At the DFT-LDA level, CoGaGe (space group F-43m) shows a ΔEf of -0.25 eV per atom.
According to rVV10, ordered Ti3Te0.5Se1.5 (space group Amm2, no. 38) has a density of states N(E) averaged over approximately EF ± 0.2 eV of 0.579 states/eV per atom.
At the HSE06 hybrid DFT level, Cu2MgI4 (space group I-42m) shows an electron band mass of 0.25 mₑ.
At the mBJ level, ordered Mg0.75Zn0.25Se (space group Cmmm, no. 65) shows an electron band mass of 0.28 mₑ.
According to DFT (PBEsol), TaTi3N2 (space group Imm2, no. 44) has a ΔEf of -1.32 eV per atom.
At the PET-OMAD-S (machine-learned potential) level, BiMgBaF (space group P4/nmm, no. 129) shows an elastic tensor component C44 of 26.03 GPa, an isotropic Poisson ratio (VRH) of 0.229, a longitudinal sound velocity vl (polycrystalline) of 3.321 km/s, a polycrystalline shear wave velocity of 1.970 km/s and a Debye characteristic temperature from elastic data of 218.5 K.
At the PET-MAD-S 1.6 (machine-learned potential) level, GaWTaTi (space group F-43m, no. 216) shows a cell volume per atom of 16.1 Å³ per atom.
According to DFT (PBEsol), Al2Nb (space group P6/mmm, no. 191) has a minimum optical phonon frequency ω_min at the Γ point (imaginary modes negative) of 106.4 cm-1.
According to HSE03, InYS2 (space group R-3m, no. 166) has an electron band mass of 0.94 mₑ.
At the SG4 level, B2 GaCo (space group Pm-3m, no. 221) (+2% uniaxial strain along [001]) shows a cell volume per atom of 11.5 Å³ per atom. In experiments on unstrained GaCo (Pm-3m), the volume is 11.92 Å³/atom (diffraction).
According to DFT (PBEsol), BiSnInAu2Sb (space group P-4m2, no. 115) has a density of states N(E) averaged over approximately EF ± 0.4 eV of 0.430 states/eV per atom, a Γ-point frequency of the computational cell's topmost phonon branch of 140.0 cm-1 and an enthalpy of mixing ΔH_mix from the P-4m2 end members Au2InSn2Sb and Au2InBi2Sb of -2.311 meV per atom.
At the r2SCAN meta-GGA level, Cu5AgAl2 (space group P4/mmm, no. 123) shows a density of states N(E) averaged over approximately EF ± 0.2 eV of 0.288 states/eV per atom.
At the r2SCAN meta-GGA level, CoSi (space group Pnma) (+1% uniaxial strain along [010], other dimensions held) shows a minimum optical phonon frequency ω_min at the Γ point (imaginary modes negative) of 153.7 cm-1.
At the DFT (PBEsol) level, CsRb4Cl5 (space group Immm) shows a B0 of 16 GPa.
At the r2SCAN meta-GGA level, ordered CdAs1.25P0.75 (space group P2, no. 3) shows a polycrystalline shear wave velocity of 2.158 km/s and a Debye characteristic temperature from elastic data of 247.2 K.
According to PBEsol+D3(BJ), gallium(II) sulfide (space group R-3m, no. 166) has a computed lowest direct bandgap of 1.608 eV. As measured, GaS (3-layer polytype, R-3m) has a band gap of 2.55 eV (film, room-temperature photoluminescence).
According to optB86b-vdW, ordered Sn0.5Ge0.5 (space group C2/m, no. 12) (remark: doubtful: it includes the strain energy of another functional's geometry) has a ΔEf of 0.10 eV per atom.
At the HSE06+D3(BJ) level, TiSn2S2Se4 (space group P-3m1, no. 164) shows a computed lowest direct bandgap of 0.826 eV.
According to HSE06 hybrid DFT, Pd4Ti (space group I4/m, no. 87) has a density of states N(E) averaged over approximately EF ± 0.2 eV of 0.727 states/eV per atom.
At the PET-OMat-S (machine-learned potential) level, D022 vanadium trialuminide (space group I4/mmm, no. 139) (remark: without LO-TO splitting) shows a top zone-centre optical mode of 384 cm-1.
At the r2SCAN meta-GGA level, Cu3Ag (space group Pmmm, no. 47) (on the lattice of NiCu3) shows a density of states N(E) averaged over approximately EF ± 0.2 eV of 0.264 states/eV per atom and an average Fermi velocity of 10.70 10⁵ m/s.
At the rVV10 level, wurtzite boron nitride (remark: without LO-TO splitting) shows a top zone-centre optical mode of 1111 cm-1. Experiment gives BN (hexagonal, AA' stacking, P63/mmc) a highest zone-centre phonon of 1367 cm⁻¹ (infrared spectroscopy).
According to r2SCAN meta-GGA, TaLuAs2 (space group P6_3/mmc, no. 194) has a cell volume per atom of 19.8 Å³ per atom.
At the DFT-LDA level, PtRh5 (space group P4/mmm, no. 123) (remark: doubtful: it includes the strain energy of another functional's geometry) shows a ΔEf of 0.01 eV per atom.